In2PAs [P-4m2, No. 115] (+0.75% uniaxial strain along [001]) was studied in PET-OMat-S (machine-learned potential) (remark: without LO-TO splitting), where its highest Γ-point phonon frequency equals 281 cm-1.
Within DFT-LDA, Mg2PBr [R3m, No. 160] is found to have an elastic stiffness coefficient c33 of 38.99 GPa, an elastic stiffness coefficient c44 of 7.26 GPa, a ν_H of 0.356, a v_L (polycrystal) of 4.361 km/s, a polycrystalline shear wave velocity of 2.064 km/s and an elastic-constant Debye temperature T_D of 232.2 K.
Zr2CIn MAX phase [P63/mmc] was studied in MACE-MPA-0 (machine-learned potential), where its atomic volume equals 18.4 Å^3/atom.
Within PBE+D3(BJ), In5GaTe2Se4 [P3m1] (+2.4% biaxial strain in the (0001) plane) is found to have an E_strain of 7.039 meV per atom and a direction-averaged in-plane stress σ_ip (positive for tension) of 1.510 GPa.
VPt2Si3 (vanadium platinum silicide) [Pmc21, No. 26] (-2.4% biaxial strain in the (001) plane) was studied in GGA-PBEsol, where its average DOS within approximately ±0.4 eV of the Fermi level equals 0.331 states/eV per atom, its E_strain equals 19.68 meV per atom and its direction-averaged in-plane stress σ_ip (positive for tension) equals -9.572 GPa.
Within GGA-PBEsol, HfPtS2Se2 [Pm, No. 6] (remark: doubtful: it includes the strain energy of another functional's geometry) is found to have a formation energy from the elements of -0.87 eV atom⁻¹.
Ta3Nb3C2N4 [Pm, No. 6] (-1.5% biaxial strain in the (010) plane) was studied in GGA-PBE, where its longest Ta bond length in the first coordination shell equals 2.183 angstrom and its lattice strain perpendicular to the (010) planes equals 0.680 %.
Within r²SCAN, B3AlN2P2 [P3m1, No. 156] is found to have a unit cell dimension a of 3.033 angstrom, a c of 10.19 angstrom, a mass density of 3.053 g/cm^3 and a mean nearest-neighbour distance of 1.738 angstrom.
CdZn3Te4 [P-43m] was studied in GGA-PBEsol, where its elastic stiffness coefficient c44 equals 27.60 GPa.
Within WC, the Au-La compound Au3La [Fm-3m, No. 225] is found to have a mean magnitude of the group velocity on the Fermi surface of 7.164 10⁵ m/s.
Within GGA-PBEsol, HfZrN2 (hafnium zirconium nitride) [R3m, No. 160] is found to have a (ρλ)_ab of 12.63 10⁻¹⁶ Ω m² and a (ρλ)_c of 12.59 10⁻¹⁶ Ω m².
Within PBE+D3(BJ), Al2SeS [P-6m2, No. 187] is found to have an atomic volume of 22.9 Å^3/atom.
SnSi3Ge4 [P3m1] (-0.5% biaxial strain in the (11-20) plane) was studied in PET-OMat-S (machine-learned potential), where its E_strain equals 0.536 meV per atom and its direction-averaged in-plane stress σ_ip (positive for tension) equals -0.709 GPa.
Within r²SCAN, rock-salt NaBr [Fm-3m, No. 225] (at 4.5 GPa) is found to have a direction-averaged hole mass m_h (harmonic mean) of 0.891 m0 and a m.p. of 1600 K. Experimentally, NaBr (NaCl type, Fm-3m) at ambient pressure has a melting point of 1013 K.
Within SCAN, MoSnS4 (molybdenum tin sulfide) [C2/m, No. 12] (remark: doubtful: it includes the strain energy of another functional's geometry) is found to have a formation energy from the elements of -0.44 eV atom⁻¹.
Within HSE06@PBE, a two-dimensional crystal of H4MgCdO4 (+4% biaxial strain in its plane) is found to have a calculated VBM–CBM gap of 4.24 eV.
Within SevenNet-0 (machine-learned potential), In6N5P [Cm, No. 8] is found to have an atomic volume of 17.6 Å^3/atom.
B2 PdAl (-0.5% biaxial strain in the (110) plane) was studied in MACE-MPA-0 (machine-learned potential), where its lowest Γ-point phonon frequency excluding acoustic modes (imaginary reported as negative) equals 208.2 cm-1.
Sr3V2O8 [R-3m] (+2.4% uniaxial strain along [0001]) was studied in GGA-PBEsol (remark: without LO-TO splitting), where its highest Γ-point phonon frequency equals 869 cm-1.
Within PET-OMat-S (machine-learned potential), PbSi4C5 [R3m] (-1% uniaxial strain along [0001]) is found to have an E_strain of 1.599 meV per atom and a uniaxial stress σ (positive in tension) of -4.293 GPa.
BaHgGeSe4 [Ama2, No. 40] (+3.6% shear strain between [001] and [010]) was studied in r²SCAN, where its calculated E_g (direct) equals 1.629 eV. Measurements on unstrained BaHgGeSe4 (Ama2) find a band gap of 2.49 eV (powder).
GaBP2 [P3m1] (-0.8% biaxial strain in the (0001) plane) was studied in GGA-PBEsol, where its lowest Γ-point phonon frequency excluding acoustic modes (imaginary reported as negative) equals 114.7 cm-1.
Within GGA-PBEsol, the Co-Pd compound Co6Pd [P-3m1, No. 164] is found to have a unit cell dimension a of 2.520 angstrom, a c of 28.20 angstrom, a mass density of 9.854 g/cm^3 and a mean nearest-neighbour distance of 2.430 angstrom.
the Ag-Ba-Bi compound AgBaBi [P-6m2, No. 187] was studied in PET-MAD-S 1.6 (machine-learned potential), where its atomic volume equals 33.7 Å^3/atom. In experiments on AgBaBi (P63/mmc), the volume is 32.39 Å³/atom (diffraction).
NaHS [P21/m] was studied in PBEsol+D3, where its calculated VBM–CBM gap equals 3.25 eV.
Within GGA-PBE, a two-dimensional crystal of LaYGeI2 (+1.5% biaxial strain in its plane) (remark: doubtful) is found to have an electron affinity of 4.46 eV.
the La-Cu-Ni compound LaCu4Ni [Cmmm, No. 65] (-3% biaxial strain in the (001) plane) was studied in GGA-PBEsol, where its atomic volume equals 14.3 Å^3/atom.
Within GGA-PBEsol, WRu3O8 (tungsten ruthenium oxide) [C2/m, No. 12] (-3% biaxial strain in the (010) plane) is found to have an average DOS within approximately ±0.4 eV of the Fermi level of 0.638 states/eV per atom, an E_strain of 8.863 meV per atom and a direction-averaged in-plane stress σ_ip (positive for tension) of -1.762 GPa.
the Gd-Pt-In compound Gd2PtIn8 [P4/mmm, No. 123] was studied in PBE+U, where its atomic volume equals 24.7 Å^3/atom.
Within GGA-PBEsol, calcite CaCO3 [R-3c, No. 167] (at 6 GPa) is found to have a static relative permittivity of 14.6. In the lab, CaCO3 (calcite, R-3c) at ambient pressure shows a static permittivity of 8 (300 K).
Within GGA-PBE, CaMgO2 (calcium magnesium oxide) [Imma, No. 74] is found to have an atomic volume of 12.0 Å^3/atom.
Within DFT-LDA, half-Heusler TiPtGe [F-43m, No. 216] (+1% biaxial strain in the (111) plane) (remark: doubtful: it includes the strain energy of another functional's geometry) is found to have an E_strain of 8.095 meV per atom.